DFT results

[PBEsol] bcc Na, +0.5% biaxial strain in the (110) plane: calculated bandgap = 0.00 eV; vs lab value: unstrained Na (bcc, Im-3m): band gap = 0 eV (a metal, no gap)
[r2SCAN] rock-salt InP: calculated bandgap = 0.00 eV; vs lab value: InP (zincblende, F-43m): band gap = 1.29 eV (300 K)
[vdW-DF-C09] AlRu3 (No. 225), on the lattice of Cu3Al: calculated bandgap = 0.00 eV
[HSE06] Ruddlesden-Popper Sr2TiO4 (I4/mmm): calculated bandgap = 3.49 eV; vs lab value: band gap = 3.52 eV (powder, 295 K, diffuse reflectance)
[HSE06] B3N2As (I-4m2), +1.6% biaxial strain in the (001) plane: calculated bandgap = 1.82 eV
[LDA] SrP (No. 189): calculated bandgap = 0.39 eV
[HSE06@PBE] MgO (Fm-3m): calculated bandgap = 6.52 eV; vs lab value: band gap = 7.67 eV (rocksalt, direct)
[GW (G0W0 from PBE)] rock-salt SrS: calculated bandgap = 3.88 eV; vs lab value: band gap = 4.1 eV
[WC] sphalerite ZnTe: calculated bandgap = 1.20 eV; vs lab value: band gap = 2.26 eV (298 K)
[revPBE] Li2S (No. 225), on the lattice of Li2Se: calculated bandgap = 3.47 eV
[HSE06@PBE] wurtzite ZnO (P63mc), +3.6% biaxial strain in the (0001) plane: calculated bandgap = 2.54 eV; vs lab value: unstrained ZnO (wurtzite, P63mc): band gap = 3.37 eV
[WC] wurtzite ZnS, at 4 GPa: calculated bandgap = 2.35 eV; vs lab value: ZnS (2H, P63mc) at ambient pressure: band gap = 3.91 eV (2 K, gap at Gamma)